Ga2AlAs2Sb (#31) was studied in PET-OMAD-S (machine-learned potential), where its bulk elastic modulus equals 59 GPa.

BaSr4Al9 (#166) was studied in PET-MAD-S 1.6 (machine-learned potential), where its elastic stiffness constant C44 equals 35.01 GPa, its maximum phonon frequency at Γ (simulation cell) equals 311.9 1/cm and its mixing enthalpy with respect to R-3m Sr5Al9 and R-3m Ba5Al9 equals -13.73 meV/atom.

Within DFT-PBE, a Zn atom occupying an Al lattice site (next to 11 Al, 2 Cu and 2 Ir) in IrCu3Al8 (#21) (12.5% Zn-doped) is found to have a density of states within about 0.4 eV of the Fermi energy of 0.384 states/eV per atom.

A neutral Al-on-Cu antisite (site 2 of 3) in PtCu3Al6 (#156) (30-site supercell) was studied in LAK, where its density of states within about 0.4 eV of the Fermi energy equals 0.243 states/eV per atom.

3R-molybdenum disulfide was studied in DFT (LDA), where its V/N equals 16.8 Å³ per atom. Experimentally, MoS2 (R3m) has a volume of 17.61 Å³/atom (diffraction).

Within PBE+D3(BJ), a 2D sheet of HfSSe (#156) (number of layers: 2) is found to have an average nearest-neighbor distance ⟨d_NN⟩ of 2.586 Å, a distance between the outermost atomic planes of 8.992 Å and an average spacing between adjacent layers of 5.955 Å.

Within DFT-PBEsol, the (100) surface of alpha-CdSO4 (Pmn21) (6.5 Å film) is found to have an E_vac − E_VBM of 7.66 eV.

Within SevenNet-l3i5 (machine-learned potential), a Ge atom occupying a Sb lattice site in ordered AlP0.5Sb0.5 (#115) (on 1 of 8 sublattice sites) is found to have a substitution energy E_sub of 0.16 eV.

A neutral Si monovacancy in FeSiAs (#216) (24-atom host supercell, chemical potentials taken from the elemental phases) was studied in DFT-PBE, where its defect formation enthalpy ΔH_f equals 0.88 eV.

A neutral Se monovacancy (site 2 of 4) in WMoS2Se2 (#1) (24-site supercell) was studied in PBE0@PBE, where its calculated largest E_g near the Fermi energy equals 1.461 eV and its calculated electronic gap between occupied and empty levels equals 1.461 eV. In experiments on WMoS2Se2 (alloy, P63/mmc), the optical gap is 1.74 eV (nanostructure, UV-Vis absorbance).

A (110) slab of zinc-blende mercury selenide (thickness t = 10.9 Å) was studied in Stillinger-Weber (force field), where its surface formation energy equals 0.53 J/m².

NbW3S5Se3 (#8) was studied in PBE+D3(BJ), where its ΔE_f equals -0.86 eV per atom.